Computed values

RbHgF3 (P21/m, no. 11) | r²SCAN | V/N 24.5 Å³/atom [lab value: RbHgF3 (Pm-3m): volume = 17.86 Å³/atom (diffraction)]